First-principles data

Q: What does optB88-vdW give for a 2D sheet of Hf1 S4 Sn1?
A: The calculated direct band gap is 0.920 eV.

Task: estimate the GW (G0W0@PBE) result for ordered Mg0.5Cd0.5S (R-3m, #166) (at 12 GPa).
Answer: calculated direct band gap 2.799 eV

Q: What does PBE0 give for PX-phase PbTiO3?
A: The calculated direct band gap is 4.414 eV.

Q: What does r2SCAN+rVV10 give for ordered MoSe0.75S1.25 (Cm, #8)?
A: The calculated direct band gap is 1.471 eV.

Task: estimate the HSE06@PBE result for ordered LiTa0.5Nb0.5O3 (R-3, #148) (+2.25% shear strain between [11-20] and [1-100]).
Answer: calculated direct band gap 4.809 eV

Q: What does PBE0 give for Na1 Nb1 O3 (R3m, #160) (+1.6% biaxial strain in the (0001) plane)?
A: The calculated direct band gap is 5.641 eV.
Measurements on unstrained Na1 Nb1 O3 (Pbcm) find a smallest direct gap of 4.45 eV (295 K, spectroscopic ellipsometry).

Q: What does DFT (PBE) give for Al1 In1 O3 (R3m, #160) (-2.25% biaxial strain in the (10-10) plane, other dimensions held)?
A: The calculated direct band gap is 2.586 eV.

Q: What does HSE06@PBE give for ordered Zn0.5Cd0.5Rh2O4 (F-43m, #216)?
A: The calculated direct band gap is 2.331 eV.

Task: estimate the HSE06@PBE result for c-HfO2.
Answer: calculated direct band gap 5.642 eV
In the lab, HfO2 (phase not stated) shows a smallest direct gap of 5.9 eV.

Q: What does WC give for ordered YIn0.5Ga0.5O3 (R3, #146) (at 12 GPa)?
A: The calculated direct band gap is 3.132 eV.

Task: estimate the PBE0@PBE result for 4H-SiC (P63mc, #186) (+0.5% biaxial strain in the (10-10) plane).
Answer: calculated direct band gap 5.013 eV
In experiments on unstrained SiC (3C, F-43m), the smallest direct gap is 6.0 eV (298 K).

Task: estimate the HSE06 hybrid DFT result for SnGe3SSe3 (Pm) (at 4 GPa).
Answer: calculated direct band gap 1.210 eV

Q: What does HSE06@PBE give for a 2D sheet of As2 Te3?
A: The calculated direct band gap is 1.246 eV.

Task: estimate the BLYP result for ordered Ga0.5Al0.5N (Cm, #8).
Answer: calculated direct band gap 2.933 eV

Task: estimate the HSE06@PBE result for O2 Sn1 (C2221, #20).
Answer: calculated direct band gap 3.837 eV
In the lab, O2 Sn1 (rutile, P42/mnm) shows a band gap of 3.5 eV.

Task: estimate the DFT (PBE) result for Nb2 O10 Ta1 V1 (P-4, #81) (-1.2% biaxial strain in the (001) plane).
Answer: calculated direct band gap 2.251 eV